{"formula": "Cr4NiGaS8", "sg": "F-43m, cubic", "xc": "r2SCAN", "remark": "doubtful: the run may have ended in a false, metastable or unconverged electronic or spin state; without LO-TO splitting", "ω_max(Γ) [cm-1]": 479}
{"formula": "Cs2CuAuO4", "sg": "Amm2, orthorhombic", "xc": "HSE06", "remark": "without LO-TO splitting", "ω_max(Γ) [cm-1]": 660}
{"formula": "ordered AlP0.5As0.5", "sg": "R-3m, rhombohedral", "xc": "PET-OMat-S (machine-learned potential)", "remark": "without LO-TO splitting", "ω_max(Γ) [cm-1]": 406}
{"formula": "ordered Sn0.25Si0.75", "sg": "R3m, rhombohedral", "case": "on the lattice of GeSi3", "xc": "r2SCAN", "remark": "without LO-TO splitting", "ω_max(Γ) [cm-1]": 545}
{"formula": "zinc-blende ZnS", "sg": "F-43m, cubic", "case": "+1% uniaxial strain along [001]", "xc": "r2SCAN+D4", "remark": "without LO-TO splitting", "ω_max(Γ) [cm-1]": 279, "measured": "unstrained ZnS (F-43m): highest zone-centre phonon = 277 cm⁻¹ (Raman scattering at room temperature)"}
{"formula": "scheelite-type zirconium germanate", "case": "at 10 GPa", "xc": "rigid-ion Morse (force field)", "remark": "without LO-TO splitting", "ω_max(Γ) [cm-1]": 944, "measured": "ZrGeO4 (I41/a) at ambient pressure: highest zone-centre phonon = 802 cm⁻¹ (powder, Raman spectroscopy)"}
{"formula": "MgCd2Zn3Se6", "sg": "P3m1, trigonal", "xc": "r2SCAN", "remark": "without LO-TO splitting", "ω_max(Γ) [cm-1]": 316}
{"formula": "Zr2NbC", "sg": "P-6m2", "xc": "SevenNet-0 (machine-learned potential)", "remark": "without LO-TO splitting", "ω_max(Γ) [cm-1]": 551}
{"formula": "tin(IV) selenide (SnSe2)", "sg": "Pa-3, cubic", "xc": "PBEsol", "remark": "without LO-TO splitting", "ω_max(Γ) [cm-1]": 233}
{"formula": "SrPtZnAl2", "sg": "I4mm, tetragonal", "xc": "HSE06", "remark": "without LO-TO splitting", "ω_max(Γ) [cm-1]": 297}
{"formula": "half-Heusler TaIrGe", "case": "-1% biaxial strain in the (110) plane", "xc": "PBEsol", "remark": "without LO-TO splitting", "ω_max(Γ) [cm-1]": 217}
{"formula": "Zr2As", "sg": "I4/mmm, tetragonal", "case": "-2% uniaxial strain along [001]", "xc": "HSE06", "remark": "without LO-TO splitting", "ω_max(Γ) [cm-1]": 283}
{"formula": "CsNa2As", "sg": "Fm-3m, cubic", "xc": "PET-OMAD-S (machine-learned potential)", "remark": "without LO-TO splitting", "ω_max(Γ) [cm-1]": 145}
{"formula": "TiCu3S4", "sg": "I-42m, tetragonal", "xc": "PBEsol", "remark": "without LO-TO splitting", "ω_max(Γ) [cm-1]": 400}
{"formula": "MgCd4O5", "sg": "I4/m", "case": "-2% biaxial strain in the (100) plane", "xc": "PBEsol", "remark": "without LO-TO splitting", "ω_max(Γ) [cm-1]": 446}
{"formula": "Mg2CdHgZn2Te6", "sg": "P2, monoclinic", "case": "+1.2% biaxial strain in the (001) plane", "xc": "PET-OMat-S (machine-learned potential)", "remark": "without LO-TO splitting", "ω_max(Γ) [cm-1]": 247}
{"formula": "ordered Ba2ZnSb0.5As0.5Bi", "sg": "Cm, monoclinic", "xc": "r2SCAN", "remark": "without LO-TO splitting", "ω_max(Γ) [cm-1]": 210}
{"formula": "Cu2TiP2", "sg": "P-3m1, trigonal", "xc": "PBEsol", "remark": "without LO-TO splitting", "ω_max(Γ) [cm-1]": 353}
{"formula": "Rb3BAs2", "sg": "C2/c, monoclinic", "case": "+5.4% shear strain between [001] and [010]", "xc": "r2SCAN", "remark": "without LO-TO splitting", "ω_max(Γ) [cm-1]": 992}
{"formula": "CrB-type HfNi", "xc": "PET-OMAD-S (machine-learned potential)", "remark": "without LO-TO splitting", "ω_max(Γ) [cm-1]": 219}
{"formula": "ZrPd2Mg", "sg": "P63/mmc", "xc": "PBEsol", "remark": "without LO-TO splitting", "ω_max(Γ) [cm-1]": 322}
{"formula": "Rb2PbZnF6", "sg": "Fm-3m, cubic", "xc": "r2SCAN", "remark": "without LO-TO splitting", "ω_max(Γ) [cm-1]": 488}
{"formula": "InY4Zn2Al", "sg": "R-3m", "xc": "PBEsol", "remark": "without LO-TO splitting", "ω_max(Γ) [cm-1]": 261}
{"formula": "AgCuTl2S4", "sg": "I-42m", "case": "+1.2% biaxial strain in the (001) plane", "xc": "PBEsol", "remark": "without LO-TO splitting", "ω_max(Γ) [cm-1]": 287}